| Crystal | Symmetry | System | Method | Result | lab value |
|---|---|---|---|---|---|
| CdHgS2 | P3m1 | - | PW91 | elastic stiffness c33 92.45 GPa; elastic stiffness c44 14.22 GPa; Hill-averaged Poisson ratio 0.380; longitudinal acoustic velocity (polycrystalline average) 3.776 km/s; transverse sound velocity v_t of the polycrystalline aggregate 1.662 km/s; elastic Debye temperature θ_D 188.7 K | - |
| LiCuHBr | R3m | - | DFT-PBE | elastic stiffness c33 51.19 GPa; elastic stiffness c44 6.50 GPa | - |
| rutile stannic oxide | P42/mnm | - | DFT-PBE | elastic stiffness c33 374.4 GPa; elastic stiffness c44 84.37 GPa; Hill-averaged Poisson ratio 0.289; longitudinal acoustic velocity (polycrystalline average) 6.545 km/s; transverse sound velocity v_t of the polycrystalline aggregate 3.564 km/s; elastic Debye temperature θ_D 508.5 K | C33 = 449.6 GPa (single crystal), C44 = 103.1 GPa (single crystal, 300 K), Poisson's ratio = 0.29 (298 K), longitudinal speed of sound = 7.046 km/s (single crystal, Voigt-Reuss-Hill average of ultrasonic elastic constants), transverse speed of sound = 3.4 km/s (cassiterite), Debye temperature = 570 K |
| Ga2AlNAs2 | P3m1 | - | DFT (LDA) | elastic stiffness c33 202.2 GPa; elastic stiffness c44 41.10 GPa; Hill-averaged Poisson ratio 0.303; Vickers hardness predicted by an empirical model 6.321 GPa; longitudinal acoustic velocity (polycrystalline average) 5.402 km/s; transverse sound velocity v_t of the polycrystalline aggregate 2.870 km/s | - |
| CoRuAl2 | P4/mmm | - | DFT-PBEsol | elastic stiffness c33 343.5 GPa; elastic stiffness c44 134.1 GPa; orientationally averaged unscreened plasma frequency 5.165 eV; in-plane Drude plasma frequency 5.329 eV; intraband plasma frequency ω_p (E ∥ c) 4.821 eV; orientationally averaged ρλ figure of merit 9.776 10⁻¹⁶ Ω m² | - |
| indium bismuthide | P4/nmm | - | WC | elastic stiffness c33 41.45 GPa; elastic stiffness c44 28.16 GPa | - |
| Li6O2ClBr | P4/mmm | - | PBEsol+D3(BJ) | elastic stiffness c33 108.9 GPa; elastic stiffness c44 51.65 GPa; Hill-averaged Poisson ratio 0.185; longitudinal acoustic velocity (polycrystalline average) 6.613 km/s; transverse sound velocity v_t of the polycrystalline aggregate 4.112 km/s; elastic Debye temperature θ_D 599.8 K | - |
| GaAlN2 | R3m | - | DFT-PBE | elastic stiffness c33 395.6 GPa; elastic stiffness c44 94.74 GPa; Hill-averaged Poisson ratio 0.247; Vickers hardness predicted by an empirical model 16.73 GPa; longitudinal acoustic velocity (polycrystalline average) 8.451 km/s; transverse sound velocity v_t of the polycrystalline aggregate 4.895 km/s | - |
| AgAsS2 | R-3m | - | PBE+D3(BJ) | elastic stiffness c33 103.2 GPa; elastic stiffness c44 25.30 GPa; Hill-averaged Poisson ratio 0.343; longitudinal acoustic velocity (polycrystalline average) 4.672 km/s; transverse sound velocity v_t of the polycrystalline aggregate 2.284 km/s; elastic Debye temperature θ_D 288.8 K | - |
| α-germanium monotelluride | - | - | vdW-DF-cx | elastic stiffness c33 75.03 GPa; elastic stiffness c44 55.17 GPa; Hill-averaged Poisson ratio 0.219; longitudinal acoustic velocity (polycrystalline average) 4.189 km/s; transverse sound velocity v_t of the polycrystalline aggregate 2.513 km/s; elastic Debye temperature θ_D 273.4 K | Poisson's ratio = 0.27 (resonant ultrasound spectroscopy at room temperature), longitudinal speed of sound = 3.384 km/s (rhombohedral, ceramic, 300 K, ultrasonic flaw detector), transverse speed of sound = 1.8 km/s (polycrystal, resonant ultrasound spectroscopy), Debye temperature = 205 K (trigonal, distorted NaCl, calorimetric, 3-D Debye fit to heat capacity, 50 K to room temperature) |
| BiScSTe2 | R3m | - | PBE+D3(BJ) | elastic stiffness c33 70.16 GPa; elastic stiffness c44 32.75 GPa; Hill-averaged Poisson ratio 0.241 | - |
| zirconium germanate | I-4m2 | - | PBEsol+U | elastic stiffness c33 242.5 GPa; elastic stiffness c44 32.54 GPa; Hill-averaged Poisson ratio 0.368; longitudinal acoustic velocity (polycrystalline average) 6.910 km/s; transverse sound velocity v_t of the polycrystalline aggregate 3.155 km/s; elastic Debye temperature θ_D 453.7 K | - |
| TaCu | P4/mmm | - | PBE+rVV10L | elastic stiffness c33 244.5 GPa; elastic stiffness c44 104.3 GPa | - |
| AuCd | P-6m2 | - | revPBE | elastic stiffness c33 157.2 GPa; elastic stiffness c44 36.72 GPa; Hill-averaged Poisson ratio 0.384; longitudinal acoustic velocity (polycrystalline average) 2.966 km/s; transverse sound velocity v_t of the polycrystalline aggregate 1.285 km/s; elastic Debye temperature θ_D 159.2 K | - |
| Li3P | P6/mmm | - | DFT-PBE | elastic stiffness c33 83.44 GPa; elastic stiffness c44 3.01 GPa; Hill-averaged Poisson ratio 0.283 | - |
| ZrRuNiSi2 | I-4m2 | - | DFT-PBE | elastic stiffness c33 315.3 GPa; elastic stiffness c44 89.68 GPa; orientationally averaged unscreened plasma frequency 4.458 eV; in-plane Drude plasma frequency 3.841 eV; intraband plasma frequency ω_p (E ∥ c) 5.487 eV; orientationally averaged ρλ figure of merit 12.61 10⁻¹⁶ Ω m² | - |
| GaAlO3 | R32 | - | DFT-PBE | elastic stiffness c33 381.3 GPa; elastic stiffness c44 94.88 GPa; Hill-averaged Poisson ratio 0.280; longitudinal acoustic velocity (polycrystalline average) 8.431 km/s; transverse sound velocity v_t of the polycrystalline aggregate 4.660 km/s; elastic Debye temperature θ_D 732.3 K | - |
| boron arsenide | P63mc | same cell size and shape as BP | DFT-PBEsol | elastic stiffness c33 582.9 GPa; elastic stiffness c44 120.3 GPa | - |
| Al4PBi2Sb | P3m1 | - | DFT-PBE | elastic stiffness c33 102.6 GPa; elastic stiffness c44 21.41 GPa; Hill-averaged Poisson ratio 0.276; longitudinal acoustic velocity (polycrystalline average) 4.099 km/s; transverse sound velocity v_t of the polycrystalline aggregate 2.280 km/s; elastic Debye temperature θ_D 246.0 K | - |
| YIn2N3 | P-3m1 | - | DFT (r2SCAN) | elastic stiffness c33 330.9 GPa; elastic stiffness c44 83.05 GPa; Hill-averaged Poisson ratio 0.269; longitudinal acoustic velocity (polycrystalline average) 6.377 km/s; transverse sound velocity v_t of the polycrystalline aggregate 3.587 km/s; elastic Debye temperature θ_D 501.8 K | - |
| Al2PAs | P-4m2 | on the lattice of Ga2PAs | DFT-PBE | elastic stiffness c33 113.0 GPa; elastic stiffness c44 55.43 GPa; Hill-averaged Poisson ratio 0.254; longitudinal acoustic velocity (polycrystalline average) 6.635 km/s; transverse sound velocity v_t of the polycrystalline aggregate 3.810 km/s; elastic Debye temperature θ_D 448.1 K | - |
| LiPbN | P42/mmc | - | DFT-PBE | elastic stiffness c33 110.6 GPa; elastic stiffness c44 4.47 GPa | - |
| hexagonal cadmium telluride | - | - | DFT (LDA) | elastic stiffness c33 78.02 GPa; elastic stiffness c44 11.30 GPa; Hill-averaged Poisson ratio 0.369; longitudinal acoustic velocity (polycrystalline average) 3.303 km/s; transverse sound velocity v_t of the polycrystalline aggregate 1.503 km/s; elastic Debye temperature θ_D 157.0 K | CdTe (F-43m): Poisson's ratio = 0.4, Debye temperature = 158 K; CdTe (zincblende, F-43m): longitudinal speed of sound = 3.35 km/s, transverse speed of sound = 1.7 km/s (300 K) |
| ScAlN2 | P4/mmm | - | PW91 | elastic stiffness c33 375.9 GPa; elastic stiffness c44 199.7 GPa | - |